Simulation summary

tetragonal Fe4Co3Pt [P4/mmm, no. 123] / PET-OMat-S (machine-learned potential) / volume: 12.2 Å³ per atom
orthorhombic LaYHf2O7 [Imma, no. 74], biaxially strained by +1% in the (100) plane / DFT (PBEsol) / mean electron mass: 0.65 electron masses
hexagonal ordered W0.5Mo0.5SeTe [P-6m2, no. 187], biaxially strained by +2.4% in the (0001) plane / PW91 / calculated smallest direct gap: 0.206 eV
LaTaO4 [Cmc21] / DFT-LDA (remark: doubtful: it includes the strain energy of another functional's geometry) / energy of formation: -3.61 eV per atom
tetragonal ordered EuS0.5Te0.5 [P4/mmm, no. 123], -1% [001] uniaxial strain / DFT (PBE) (remark: doubtful) / density of states within about 0.2 eV of the Fermi level: 0.680 states/eV per atom / spin polarisation near the Fermi level: 84.16 %
B1 erbium antimonide / SevenNet-l3i5 (machine-learned potential) / volume: 29.2 Å³ per atom [experiment: volume = 28.46 Å³/atom (diffraction)]
ZrVSiN [R3m] / MACE-MPA-0 (machine-learned potential) / energy of formation: -0.77 eV per atom
monoclinic LiGaSiO4 [C2/m, no. 12] / DFT (PBEsol) / hole mass (harmonic mean over directions): 1.628 m_e
spinel FeCo2S4 / RPBE / lowest optical phonon at the zone centre (negative if imaginary): 90.71 cm⁻¹
tetragonal KAg2AsO4 [I-42m, no. 121] / DFT (PBE) / lattice constant a: 5.991 Å / lattice constant c: 7.209 Å / density: 5.054 g/cm³ / mean distance to the nearest neighbour: 2.051 Å [experiment: a = 5.903, c = 7.082 Å (293 K, diffraction)]
Li3Ag3NAs [P3m1] / DFT (PBEsol) / density: 6.156 g/cm³ / mean distance to the nearest neighbour: 2.369 Å / lattice constant a: 4.251 Å / lattice constant c: 7.470 Å / mean distance from the N site to its 11 nearest neighbours: 2.599 Å
monoclinic SnSi6Ge7 [C2, no. 5], (100) in-plane biaxial strain of +1%, no out-of-plane cell relaxation / DFT (PBEsol) / mean distance to the nearest neighbour: 2.428 Å / shortest distance from Si to its first shell of neighbours: 2.407 Å / longest distance from Si to its first shell of neighbours: 2.438 Å
rhombohedral CoPtNi2 [R-3m, no. 166] / DFT (PBE) / volume: 12.4 Å³ per atom
cubic VPt3 [Pm-3m, no. 221], biaxially strained by -1.5% in the (111) plane / DFT (PBE) / lattice constant a: 3.892 Å / density: 17.92 g/cm³ / mean distance to the nearest neighbour: 2.728 Å / shortest distance from Pt to its first shell of neighbours: 2.728 Å / longest distance from Pt to its first shell of neighbours: 2.776 Å / strain normal to the (111) plane: 1.103 % [experiment: unstrained VPt3 (Pm-3m): a = 3.87 Å (diffraction)]
hexagonal TaWMo2C4 [P-6m2, no. 187], -3% [1-100] uniaxial strain / DFT (PBEsol) / calculated band gap: 0.00 eV
rock salt thallium iodide / GW (G₀W₀@PBE) / calculated band gap: 3.30 eV [experiment: TlI (Cmcm): band gap = 2.87 eV (single crystal, 2 K, polarised reflectance)]